{"compound": "Cu3 Ga1 In2 O6", "space_group": "C2/m", "method": "MACE-MPA-0 (machine-learned potential)", "bulk modulus B0 [GPa]": 122}
{"compound": "Cd5 Te6 Zn1", "space_group": "P31m", "system": "+2% biaxial strain parallel to (0001)", "method": "PET-MAD-S 1.6 (machine-learned potential)", "cell volume per atom [Å3/atom]": 35}
{"compound": "15R-ZnS", "space_group": "R3m", "system": "started as R3m (form 2)", "method": "HSE", "theoretical minimum direct band gap [eV]": 3.272, "measured": "ZnS (zincblende, F-43m): band gap 3.54 eV (300 K, direct)"}
{"compound": "HfZrF8", "space_group": "C222", "method": "PBE+D3(BJ)", "remark": "without LO-TO splitting", "highest Γ-point phonon frequency [1/cm]": 544}
{"compound": "wurtzite GaAs", "space_group": "P63mc", "method": "PBE+D3(BJ)", "theoretical minimum direct band gap [eV]": 0.391, "measured": "GaAs (zincblende, F-43m): band gap 1.4 eV"}
{"compound": "Sr2HfRuO6", "space_group": "P4/mbm", "method": "GGA-PBE", "electronic density of states near the Fermi level (within about 0.4 eV) [states/eV per atom]": 0.261, "spin polarisation in the vicinity of the Fermi level [%]": -46.27, "max. atomic spin moment ms [Bohr magnetons]": 1.395, "configurational energy (I4/m ordering taken as zero) [meV/atom]": 8.059}
{"compound": "Pd1 Pt1 Si2 Ti2", "space_group": "Pmn2_1", "system": "+2% biaxial strain parallel to (100)", "method": "GGA-PBE", "strain energy [meV/atom]": 9.530, "mean in-plane normal stress in the tension-positive convention [GPa]": 5.023}
{"compound": "ordered Al0.2Ga0.8", "space_group": "P4/nbm", "method": "AM05", "theoretical band gap [eV]": 0.0}
{"compound": "B13 Ge2", "space_group": "R-3m", "method": "r²SCAN", "cell volume per atom [Å3/atom]": 9}
{"compound": "montroydite (mercuric oxide)", "method": "HSE", "theoretical minimum direct band gap [eV]": 2.713}
{"compound": "Ag1 Zr2", "space_group": "I4/mmm", "system": "6 GPa", "method": "GGA-PBEsol", "cell volume per atom [Å3/atom]": 20, "measured": "Ag1 Zr2 (I4/mmm) at ambient pressure: volume 21.08 Å³/atom (diffraction)"}
{"compound": "WTe2 (tungsten ditelluride)", "space_group": "Pmn2_1", "method": "rev-vdW-DF2", "electronic density of states near the Fermi level (within about 0.4 eV) [states/eV per atom]": 0.277}